Formula  Symmetry  Case  Functional  Remark  Result  expt.
gallium-doped wurtzite AlN (8.33% of cation sites)  -  fully relaxed Al44Ga4N48 supercell, one special quasi-random structure  hybrid DFT (HSE06)  not checked against measurements  lattice constant a 3.111 Å; lattice constant c 4.989 Å  -
zinc blende Al0.75Sc0.25N with La on 16.7% of the cation sites  -  stress-free, one quasi-random Al28Sc12La8N48 cell  DFT (r2SCAN)  not checked against measurements  lattice constant a 4.679 Å  -
polar orthorhombic (Pca21) HfO2 with Nd on 12.5% of the cation sites and compensating vacancies on 3.12% of the O sites  -  fully relaxed Hf28Nd4O62 supercell, one special quasi-random structure  DFT-LDA  not checked against measurements; the polar phase is strongly distorted  lattice constant a 5.168 Å; lattice constant b 5.050 Å; lattice constant c 5.093 Å  -
rock-salt MgO  -  (111) film clamped to the lattice of VN, space group R-3m, pseudocubic axes a ≤ b ≤ c  DFT (PBEsol)  not checked against measurements  lattice constant a 4.137 Å; lattice constant b 4.137 Å; lattice constant c 4.137 Å; volume per formula unit 17.67 Å³; largest deviation of a cell angle from 90° 1.7 degrees  -
rutile TiO2 with 1 N for O and 1 F for O in 8 formula units  -  lowest arrangement found, stress-free, space group Cm, the ideal rutile cell's axes a ≤ b  DFT-LDA  not checked against measurements  lattice constant a 4.564 Å; lattice constant b 4.564 Å; lattice constant c 2.939 Å; volume per formula unit 30.61 Å³; largest deviation of a cell angle from 90° 0.8 degrees  -
CaZrO3 with the perovskite structure  -  (111) epitaxial film at a biaxial misfit strain of -2%, P21/c phase, pseudocubic axes chosen so that a ≤ b ≤ c  r2SCAN+rVV10  not checked against measurements  lattice constant a 3.943 Å; lattice constant b 3.993 Å; lattice constant c 3.993 Å; volume per formula unit 62.78 Å³; mean bond angle at the anions that join octahedra 144.4 degrees; largest deviation of a cell angle from 90° 2.1 degrees  -
Y-substituted Al0.75Sc0.25N in the zinc blende structure, with an Y cation site fraction of 2.08%  -  fully relaxed Al35Sc12YN48 supercell, one special quasi-random structure  DFT (r2SCAN)  not checked against measurements  lattice constant a 4.515 Å  -
TiO2 in the anatase structure  -  (101) film, 0% epitaxial strain, I41/amd phase, ideal anatase axes  r2SCAN+rVV10  not checked against measurements  lattice constant a 3.775 Å; lattice constant b 3.775 Å; lattice constant c 9.528 Å; volume per formula unit 33.94 Å³  -
Ga-substituted Al0.83Sc0.17N in the zinc blende structure, with a Ga cation site fraction of 50%  -  fully relaxed Ga24Al16Sc8N48 supercell, one special quasi-random structure  r2SCAN+rVV10  -  lattice constant a 4.510 Å  -
layered hexagonal phase of AlN with a scandium cation fraction of 16.7%, constrained to stay flat  -  ε_xx = ε_yy = +1% referred to the wurtzite phase's (0001) plane, one SQS realization, Al40Sc8N48  r2SCAN+rVV10  not checked against measurements  lattice constant a 3.212 Å; lattice constant c 4.396 Å  -
layered hexagonal phase of Al0.75Sc0.25N with a boron cation fraction of 8.33%, constrained to stay flat  -  ε_xx = ε_yy = 0% referred to the wurtzite phase's (0001) plane, one SQS realization, Al32Sc12B4N48  r2SCAN+rVV10  not checked against measurements  lattice constant a 3.206 Å; lattice constant c 4.557 Å  -
BaPt2  Fd-3m  -  DFT (r2SCAN)  -  lattice constant a 7.991 Å  a = 7.92 Å (powder)
Cu3Au-type VIr3  -  -  DFT (r2SCAN)  -  lattice constant a 3.810 Å  a = 3.81 Å (diffraction)
polar orthorhombic (Pca21) HfO2 with Ba on 3.12% of the cation sites and compensating vacancies on 1.56% of the O sites  -  (001) film, ε_xx = ε_yy = -2%, single SQS cell (Hf31BaO63)  DFT-LDA  not checked against measurements  lattice constant a 5.098 Å; lattice constant b 4.879 Å; lattice constant c 5.095 Å  -
Sr-doped, O-deficient anatase TiO2 (1 Sr_Ti + 1 V_O in 16 f.u.)  -  minimum-energy configuration among those sampled, fully optimized, Pm symmetry, axes as in undistorted anatase, ordered a ≤ b  r2SCAN+rVV10  not checked against measurements  lattice constant a 3.757 Å; lattice constant b 3.784 Å; lattice constant c 10.022 Å; volume per formula unit 35.63 Å³; largest deviation of a cell angle from 90° 0.3 degrees  -
perovskite SrSnO3  -  (110) film at 0% biaxial strain, space group P-1, pseudocubic axes a ≤ b  DFT-LDA  not checked against measurements; functionals give different space groups  lattice constant a 4.001 Å; lattice constant b 4.010 Å; lattice constant c 4.006 Å; volume per formula unit 64.26 Å³; mean bond angle at the anions that join octahedra 155.7 degrees; largest deviation of a cell angle from 90° 0.1 degrees  -
layered hexagonal phase of GaN with a boron cation fraction of 4.17%, constrained to stay flat  -  ε_xx = ε_yy = +2% referred to the wurtzite phase's (0001) plane, one SQS realization, Ga46B2N48  DFT (PBEsol)  not checked against measurements  lattice constant a 3.219 Å; lattice constant c 4.963 Å  -
polar orthorhombic (Pca21) HfO2 with Cr on 6.25% of the cation sites and compensating vacancies on 1.56% of the O sites  -  fully relaxed Hf30Cr2O63 supercell, one special quasi-random structure  hybrid DFT (HSE06)  not checked against measurements  lattice constant a 5.240 Å; lattice constant b 5.026 Å; lattice constant c 5.048 Å  -
rutile-structured TiO2 with 1 magnesium substituted for titanium and 1 missing oxygen atom per 8 formula units  -  epitaxial (110) film at a biaxial strain of -2%, most stable of the arrangements tested, Cm phase, in the ideal rutile frame with a ≤ b  r2SCAN+rVV10  not checked against measurements; for one orientation of the dopants  lattice constant a 4.586 Å; lattice constant b 4.586 Å; lattice constant c 2.923 Å; volume per formula unit 30.68 Å³; largest deviation of a cell angle from 90° 3.4 degrees  -
CaRhSn2  Cmcm  b > c > a  DFT (r2SCAN)  -  lattice constant a 4.362 Å; lattice constant b 10.895 Å; lattice constant c 7.482 Å  a = 4.341, b = 10.817, c = 7.488 Å (X-ray diffraction, on the paper's own axes)
vacancy-compensated Ca-doped zinc-blende GaN (6.25% of cation sites substituted, 2.08% of N sites vacant)  -  fully relaxed Ga45Ca3N47 supercell, one special quasi-random structure  DFT (r2SCAN)  not checked against measurements  lattice constant a 4.543 Å  -
Si-substituted Pca2₁ HfO2, 6.25% of cation sites  -  (001) film, ε_xx = ε_yy = -1%, single SQS cell (Hf30Si2O64)  DFT (r2SCAN)  not checked against measurements  lattice constant a 5.245 Å; lattice constant b 4.947 Å; lattice constant c 5.060 Å  -
CaNi2Si2  I4/mmm  -  DFT (r2SCAN)  -  lattice constant a 3.961 Å; lattice constant c 9.646 Å  a = 3.987, c = 9.672 Å (diffraction)
In-doped, O-deficient anatase TiO2 (2 In_Ti + 1 V_O in 24 f.u.)  -  most stable configuration found, fully relaxed cell, orthorhombic Pmm2, parent anatase axes with a ≤ b  DFT-LDA  not checked against measurements  lattice constant a 3.739 Å; lattice constant b 3.760 Å; lattice constant c 9.698 Å; volume per formula unit 34.08 Å³  -
rutile-type TiO2 with 1 In and 1 V substituted on the Ti sublattice per 8-formula-unit cell  -  lowest-energy arrangement identified, zero stress, space group P1, ideal rutile cell setting with a ≤ b  DFT (PBEsol)  not checked against measurements  lattice constant a 4.647 Å; lattice constant b 4.654 Å; lattice constant c 2.972 Å; volume per formula unit 32.14 Å³; largest deviation of a cell angle from 90° 0.5 degrees  -
NbIr  Pmma  -  RPBE  the lattice has imaginary phonons at 295 K in one or more functionals  lattice constant a 13.8766 Å; lattice constant b 2.8834 Å; lattice constant c 4.8897 Å  -
lutetium-doped wurtzite Al0.75Sc0.25N (12.5% of cation sites)  -  fully relaxed Al30Sc12Lu6N48 supercell, one special quasi-random structure  DFT (PBEsol)  not checked against measurements  lattice constant a 3.315 Å; lattice constant c 4.982 Å  -
Lu5NiPb3  P6_3/mcm  -  DFT (r2SCAN)  -  lattice constant a 8.916 Å; lattice constant c 6.537 Å  -
HfO2:(Y,Ta) in the polar Pca2₁ phase, on 12.5% and 12.5% of cation sites respectively  -  fully relaxed Hf24Y4Ta4O64 supercell, one special quasi-random structure  DFT (PBEsol)  not checked against measurements  lattice constant a 5.242 Å; lattice constant b 5.039 Å; lattice constant c 5.066 Å  -
polar orthorhombic (Pca21) Hf0.5Zr0.5O2 with Mg on 3.12% of the cation sites and compensating vacancies on 1.56% of the O sites  -  (111) film, ε_xx = ε_yy = -2%, single SQS cell (Zr16Hf15MgO63)  DFT (r2SCAN)  not checked against measurements  lattice constant a 5.211 Å; lattice constant b 5.024 Å; lattice constant c 5.057 Å  -
lutetium-doped wurtzite Al0.83Sc0.17N (2.08% of cation sites)  -  fully relaxed Al39Sc8LuN48 supercell, one special quasi-random structure  DFT (r2SCAN)  not checked against measurements  lattice constant a 3.194 Å; lattice constant c 5.028 Å  -
wurtzite ZnO with Be on 8.33% of the cation sites  -  (0001) film at -1% biaxial strain, one quasi-random Zn44Be4O48 cell  r2SCAN+rVV10  not checked against measurements  lattice constant a 3.146 Å; lattice constant c 5.174 Å  -